DFT results

We ran MACE-MPA-0 (machine-learned potential) on Al2In2GaN5 [R-3m] and found that its c44 is 100.9 GPa, its Poisson's ratio (Hill) is 0.279, its isotropic aggregate VP is 7.245 km s⁻¹, its transverse acoustic velocity vT in polycrystalline form is 4.015 km s⁻¹ and its elastic Debye temperature θD is 607.5 K.

We ran r2SCAN meta-GGA on MnFe2ZnN [No. 123] ((110)-plane biaxial strain: +1%) and found that its mean atomic volume is 12 Å^3/atom.

We ran HSE06 hybrid DFT on PbCdSnS3 [P3m1] (+1.5% biaxial strain in the (0001) plane) and found that its mean atomic volume is 24 Å^3/atom.

We ran r2SCAN+rVV10 on NaAcPb2Se2S2 [No. 44] and found that its E_mix (ref. NaAcPb2S4 and NaAcPb2Se4, both I4/mmm) is 7.340 meV/atom.

When BiSeCl [P3m1] is calculated with HSE06+D3, the lowest optical phonon frequency at Γ (imaginary shown as negative) is 91.93 cm⁻¹.

We ran evGW@r2SCAN on Sr2CN2BrI [No. 8] and found that its calculated band gap Eg is 6.5 eV.

When palladium ditelluride (PdTe2) [No. 164] (uniaxially strained by +2% along [11-20]) is calculated with rSCAN, the D(E) averaged from about 0.2 eV below to about 0.2 eV above EF is 0.465 states/eV per atom and the average band velocity magnitude at EF is 6.457 10⁵ m/s.

When gurimite (barium orthovanadate) (uniaxially strained by -0.75% along [1-100]) is calculated with HSE06 hybrid DFT, the calculated minimum direct band gap is 5.557 eV. Experimentally, unstrained Ba3V2O8 (R-3m) has a band gap of 3.57 eV (powder, UV-vis diffuse reflectance).

We ran N12 on Sr2SnTe3Se [Ama2] and found that its mean atomic volume is 35 Å^3/atom.

When Mn4S3Te [No. 8] (in the Cd4S3Te lattice) is calculated with HSE12s, the maximum atom-resolved spin moment is 4.734 μ_B.

When AuGaTe2 [I-42d] is calculated with HSE06 hybrid DFT, the calculated band gap Eg is 0.3 eV.

When CaMg2Sb2 [No. 164] ((0001)-plane biaxial strain: +2%) is calculated with GLLB-SC, the hole conductivity effective mass (directional harmonic mean) is 0.255 m_e.